DFT results

Q: What does DD-RSH-CAM with spin-orbit coupling give for WSi2N4 [P6_3/mmc]?
A: The calculated E_gap is 2.90 eV.

Task: estimate the r2SCAN+D4 result for Ge2SiAs [R-3m].
Answer: calculated E_gap 0.25 eV

Q: What does HSE06 give for Na2CuSb [Cmcm]?
A: The calculated E_gap is 0.98 eV.

Q: What does HSE06 give for Mg4ZrN4 [Cmcm]?
A: The calculated E_gap is 2.85 eV.

Task: estimate the HSE06 result for TaAs4O8F [P4mm].
Answer: calculated E_gap 3.92 eV

Q: What does HSE06 give for BiSb3Te6 [R-3m]?
A: The calculated E_gap is 0.52 eV.
Experimentally, BiSb3Te6 (alloy, R-3m) has a band gap of 0.17 eV (FTIR absorption edge).

Task: estimate the r2SCAN result for CuGe3Si [R-3m].
Answer: calculated E_gap 0.00 eV

Task: estimate the HSE06 result for Mg3TeO6 [Ia-3].
Answer: calculated E_gap 4.14 eV

Q: What does HSE06 give for ScNbO4 [I-4m2]?
A: The calculated E_gap is 3.55 eV.
When ScNbO4 (monoclinic wolframite-type, P2/c) is measured, the band gap is 4.8 eV (powder, UV-vis diffuse reflectance).

Task: estimate the HSE06+D3 result for HfCl2 [P6_3/mmc].
Answer: calculated E_gap 1.33 eV

Task: estimate the HSE06 result for Mg10Cr3S13 [R3].
Answer: calculated E_gap 1.62 eV

Q: What does r2SCAN+rVV10 give for NaW2O4I4Cl [Cc]?
A: The calculated E_gap is 0.00 eV.

Task: estimate the HSE06 result for Se8S [C2].
Answer: calculated E_gap 1.73 eV

Q: What does HSE06 give for BiRhO3 [R3c]?
A: The calculated E_gap is 1.96 eV.
As measured, BiRhO3 (Pnma) has a band gap of 1.3 eV (powder, diffuse reflectance).

Task: estimate the HSE06 result for BeSiB2N4 [I-42m].
Answer: calculated E_gap 4.94 eV

Task: estimate the r2SCAN+U result for CoSnTa2O8 [C2/c].
Answer: calculated E_gap 3.29 eV